Simulation summary

Compound  Space group  Case  Functional  Remark  Result  measured
LaHfSbO<sub>6</sub>  P312  -  PET-MAD-S 1.6 (machine-learned potential)  -  bulk modulus B 134 GPa  -
AuSnAs  R3m  -  r²SCAN  -  volume 29.4 Å3/atom  -
RbKTl<sub>2</sub>Br<sub>2</sub>Cl<sub>2</sub>  P2/m  -  PET-MAD-S 1.6 (machine-learned potential)  -  bulk modulus B 17 GPa  -
Ti<sub>3</sub>In  I4/mmm  -  PBEsol  -  minimum optical phonon frequency ω<sub>min</sub> at the Γ point (imaginary modes negative) 136.7 cm^-1  -
Sn<sub>2</sub>TiS<sub>2</sub>Se<sub>4</sub>  P-3m1  -  CAM-B3LYP  -  computed minimum direct band gap 3.313 eV  -
YRu<sub>6</sub>P<sub>4</sub>  P-6m2  -  rev-vdW-DF2  -  mean density of states in a window of roughly ±0.4 eV centred on E<sub>F</sub> 0.482 states/eV per atom  -
CuC<sub>2</sub>N<sub>3</sub>  Cmcm  -  TASK  doubtful  hole effective mass m<sub>h</sub>* harmonically averaged over directions 1.015 m_0  -
Cs<sub>2</sub>AgBiCl<sub>6</sub> double perovskite  Fm-3m  -2.4% biaxial strain parallel to (001), zero out-of-plane strain  r²SCAN  without LO-TO splitting  highest optical phonon frequency at Γ 299 cm^-1  unstrained Cs2AgBiCl6 (Fm-3m): highest zone-centre phonon 280 cm⁻¹ (single crystal, Raman spectroscopy at 532 nm)
AgHg<sub>2</sub>InSe<sub>4</sub>  I-42m  -  HSE06  -  ΔH<sub>f</sub> -0.43 eV atom⁻¹  -
Ag<sub>2</sub>Bi<sub>2</sub>SeTe<sub>3</sub>  C2/m  -  HSE06  doubtful  hole effective mass m<sub>h</sub>* harmonically averaged over directions 0.219 m_0  -
HfTiGe<sub>2</sub>Si<sub>2</sub>  C2  -  PBEsol  -  volume 15.6 Å3/atom  -
NbPd<sub>2</sub>  Immm  under an applied pressure of 6 GPa  PBEsol  -  mean density of states in a window of roughly ±0.2 eV centred on E<sub>F</sub> 0.588 states/eV per atom; average band velocity magnitude at E<sub>F</sub> 5.781 10⁵ m/s  -
CaPdCl<sub>5</sub>  C2/c  -  PBEsol  -  minimum optical phonon frequency ω<sub>min</sub> at the Γ point (imaginary modes negative) -64.99 cm^-1  -
V<sub>5</sub>Si  Cmmm  -  PET-OMAD-S (machine-learned potential)  -  volume 12.7 Å3/atom  -
Ti4PtAg  P4/mmm  -  PBEsol  -  bulk modulus B 145 GPa  -
Sr<sub>2</sub>CuO<sub>4</sub>  I4/mmm  under an applied pressure of 4 GPa  HSE06  -  volume 12.6 Å3/atom  -
Zr3Ir2RhAl3  P-62m  -  PBEsol  -  mean density of states in a window of roughly ±0.2 eV centred on E<sub>F</sub> 0.530 states/eV per atom  -
La<sub>2</sub>PtAl<sub>3</sub>  R-3m  -  PBEsol  -  intrinsic resistivity at 300 K 32.1 μΩ·cm  -
Na2TeI6  P-31m  on the lattice of Ag2TeI6  DD-RSH-CAM  -  computed minimum direct band gap 3.007 eV  -
MoNi  P4/mmm  -  PBEsol  -  volume 12.7 Å3/atom  -
Ni<sub>5</sub>SiAs  P4/mmm  -  LDA  -  mean density of states in a window of roughly ±0.2 eV centred on E<sub>F</sub> 0.532 states/eV per atom  -
PdAl2  P-62m  -  LAK  -  volume 15.3 Å3/atom  -
ScSb<sub>3</sub>STe<sub>5</sub>  Pm  -  HISS  -  computed minimum direct band gap 1.233 eV  -
Cu3As  Pm-3m  -  LDA  -  computed minimum direct band gap 0.901 eV  -